When CdAs2 (space group I4_122) ((001) in-plane biaxial strain of -1%) is calculated with DFT-PBEsol, the E_strain is 1.102 meV/atom and the average in-plane stress (tensile positive) is -0.603 GPa.
When Be4SO3 (space group Amm2) is calculated with r2SCAN+rVV10, the harmonic mean of the directional hole effective masses is 0.496 m_e and the alloy formation enthalpy from the P42/mnm parent compounds BeO and BeS is 259.8 meV/atom.
We ran DFT (LDA) on NaBiTi2O6 (space group R3) and found that its mean atomic volume is 11.3 Å3/atom.
We ran DFT-r2SCAN on ordered Sc0.875Al0.125N (space group Cmmm) and found that its harmonic mean of the directional hole effective masses is 0.360 m_e.
When SnBr2 (space group C2/m) (under 8 GPa) is calculated with LDA (VWN), the theoretical E_g (direct) is 1.323 eV. When SnBr2 (Pnma) at ambient pressure is measured, the band gap is 3.4 eV (powder, 300 K, diffuse reflectance).
When SnGeSi2O8 (space group Immm) is calculated with DFT-HSE06, the theoretical E_g (direct) is 4.703 eV and the harmonic mean of the directional hole effective masses is 1.309 m_e.
When BaAu2 (space group P6/mmm) is calculated with DFT-PBEsol, the mean atomic volume is 27.2 Å3/atom. In experiments on it, the volume is 27.44 Å³/atom (diffraction).
When CuBOSe (space group Cc) is calculated with DFT-PBEsol (remark: doubtful), the ⟨ε_∞⟩ is 8.655 and the polarization-averaged long-wavelength refractive index is 2.942.
When ordered CsK0.5Rb0.5Se0.75S0.25 (space group Fmm2) is calculated with DFT-r2SCAN (remark: doubtful), the harmonic mean of the directional hole effective masses is 2.354 m_e.
We ran DFT-r2SCAN on Rb2CdF2I2 (space group I4/mmm) and found that its mean atomic volume is 28.8 Å3/atom.
When ordered Ge0.25Sn0.75O2 (space group C2/m) is calculated with PET-OMAD-S (machine-learned potential), the K_0 is 192 GPa.
When ordered Ga0.75Al0.25As0.25Sb0.75 (space group P3m1) is calculated with HSE12s, the mean atomic volume is 27.5 Å3/atom.
When Fe2Sb (space group P4/nmm) is calculated with DFT (LDA), the net magnetic moment μ is 1.49 μ_B/atom.
When Rb2NbSeBr5 (space group I4mm) is calculated with DFT-r2SCAN, the D_calc is 4.118 g/cm³, the mean nearest-neighbor separation is 2.801 angstrom, the a is 7.450 angstrom, the lattice parameter c is 10.79 angstrom and the mean nearest-neighbour distance of Br is 2.622 angstrom.
We ran HISS on ordered In0.5Ga0.5BAs2 (space group Amm2) and found that its theoretical bandgap is 1.01 eV.
When RuAl5 (space group P-62m) is calculated with MACE-MPA-0 (machine-learned potential), the lowest zone-centre optic mode frequency (negative when imaginary) is 121.8 cm-1.
When YPd3P (space group I4mm) is calculated with mBEEF, the theoretical bandgap is 0.00 eV.
When BaLaNi2As2 (space group P-3m1) is calculated with DFT-r2SCAN, the density of states within about 0.2 eV of the Fermi energy is 0.399 states/eV per atom, the Drude plasma energy ħω_p averaged over directions is 3.177 eV, the ħω_p,ab is 3.852 eV, the mean ρ_0 × λ over crystal directions is 25.13 10⁻¹⁶ Ω m², the in-plane ρ_0 × λ (⊥ c) is 17.15 10⁻¹⁶ Ω m² and the ρλ along the c-axis is 362.9 10⁻¹⁶ Ω m².
When BaAg2Al (space group R-3m) is calculated with DFT-r2SCAN, the in-plane ρ_0 × λ (⊥ c) is 11.32 10⁻¹⁶ Ω m² and the ρλ along the c-axis is 65.29 10⁻¹⁶ Ω m².
We ran HSE06+BSE on AgSnGaF6 (space group P3) and found that its E_B of the lowest-lying direct exciton is 2.120 eV, its lowest optically allowed excitonic transition energy is 4.457 eV and its refractive index at λ = 589 nm from the Bethe–Salpeter equation is 1.869.
When ordered FrLiHgTe1.5Se0.5 (space group C2) is calculated with DFT-PBEsol (remark: doubtful), the static k value is 14.4.
We ran EAM (force field) on Ta4Au (space group I4/m) ((110) plane strained biaxially by +2%, remaining dimensions unchanged) (remark: doubtful: it relaxed to a cell whose proportions differ from the given one's by over 8%) and found that its E_strain is 15.95 meV/atom and its average in-plane stress (tensile positive) is 6.763 GPa.
We ran DFT-HSE06 on ordered Cs0.5KRb0.5AuP (space group Pm) ((001) in-plane biaxial strain of -1%) (remark: without LO-TO splitting) and found that its top zone-centre optical mode is 307 cm-1.
When SrV2O6 (space group C2/m) ((010) plane strained biaxially by +2.4%, remaining dimensions unchanged) is calculated with DFT-r2SCAN, the E_strain is 3.494 meV/atom.
We ran DFT (LDA) on IrB (space group Cmcm) and found that its mean atomic volume is 10.2 Å3/atom.
When Ni2CuAl3 (space group Cmmm) is calculated with MS1, the mean atomic volume is 12.1 Å3/atom.
When Ba2CaS3 (space group P-3m1) is calculated with DFT (LDA) (remark: doubtful: it includes the strain energy of another functional's geometry), the ΔH_f is -2.21 eV/atom.
When SnO (space group Pmn2_1) is calculated with r2SCAN+rVV10 (remark: without LO-TO splitting), the top zone-centre optical mode is 528 cm-1.
We ran rev-vdW-DF2 on BaTl2Se4 (space group Cccm) and found that its CBM effective mass is 0.33 m_e.
We ran HSE06+D3 on Cu2SnBr6 (space group R-3) (remark: without LO-TO splitting) and found that its top zone-centre optical mode is 211 cm-1.
When SrBeSbH (space group P3m1) is calculated with DFT-PBEsol, the harmonic mean of the directional hole effective masses is 0.628 m_e, the VRH shear modulus G is 42.91 GPa, the Hill-averaged Young's modulus is 101.5 GPa, the elastic stiffness constant C11 is 131.2 GPa and the elastic stiffness constant C12 is 26.43 GPa.
When ordered GaP0.75As0.25 (space group P3m1) ((11-20) in-plane biaxial strain of -1%) is calculated with DFT-r2SCAN, the ε_⊥ (normal to the (11-20) plane) is 0.548 %.